Computed values

Q: What does PBEsol give for intermetallic Zr8Ru3Pd (#123)?
A: The V/N is 18.7 Å3/atom.

Task: estimate the MACE-MPA-0 (machine-learned potential) result for intermetallic Ni2AuAgIn2 (#38).
Answer: V/N 18.9 Å3/atom

Q: What does r²SCAN give for NaBaAgHfS4 (#82)?
A: The V/N is 25.8 Å3/atom.

Task: estimate the r2SCAN+SOC result for intermetallic Hf5Zn4Al (#123).
Answer: V/N 17.8 Å3/atom

Q: What does SevenNet-l3i5 (machine-learned potential) give for BaV2HfO6 (barium vanadium hafnium oxide) (#123)?
A: The V/N is 12.0 Å3/atom.

Q: What does r2SCAN+D3(BJ) give for Zr3S2Se2Te2 (P3m1) (P3m1 order with 18% unlike pairs)?
A: The V/N is 27.0 Å3/atom.

In experiments on MnTe (P63/mmc), the volume is 25.25 Å³/atom (diffraction).
Q: What does r²SCAN give for MnTe (P42/mnm) (remark: not the ground state)?
A: The V/N is 34.0 Å3/atom.

Task: estimate the PBEsol result for intermetallic RuCu8 (#139).
Answer: V/N 11.6 Å3/atom